First-principles data

According to r2SCAN, ordered In0.5Ga2.5BSb4 (space group R3m) has a formation energy per atom of 0.05 eV/atom.
At the PET-MAD-S 1.6 (machine-learned potential) level, zinc-blende TiC (space group F-43m) shows a Debye temperature from elastic constants of 484.1 K. When TiC (Fm-3m) is measured, the Debye temperature is 935 K (300 K).
At the MS-PBEl level, WSe2 (space group P-6m2) (external pressure of 1 GPa) shows a direction-averaged hole mass mh (harmonic mean) of 0.936 m_e. As measured, WSe2 (1H monolayer, P63/mmc) has a hole mass of 0.4 m_e (monolayer, doped, scanning SET compressibility).
At the HISS level, Na2CoS2 (space group Ibam) (remark: doubtful: it relaxed to a cell whose proportions differ from the given one's by over 8%) shows an atomic volume of 21.1 Å^3/atom.
According to HSE06, In5AlP4As2 (space group P3m1) has an atomic volume of 25.7 Å^3/atom.
At the LDA level, Mn2Ga2Si (space group P-3m1) (-2% biaxial strain in the (0001) plane) shows a density of states within about 0.2 eV of the Fermi energy of 0.802 states/eV per atom, a spin polarization ratio near the Fermi energy of -11.90 %, a maximum local spin moment of 1.290 Bohr magnetons, a MAE (positive for easy axis) of 0.089 meV/atom, a MAE density (easy axis if positive) of 1.102 MJ/m³ and an orbital magnetic moment of the most magnetic element of 0.029 Bohr magnetons.
At the r2SCAN level, Rb2CaSe2O8 (space group R-3m) (-2.25% (0001) biaxial strain, out-of-plane dimension fixed) shows a computed band-gap energy of 4.66 eV.
At the PBEsol level, Na3CaYS4 (space group P-43m) shows a formation energy per atom of -1.33 eV/atom.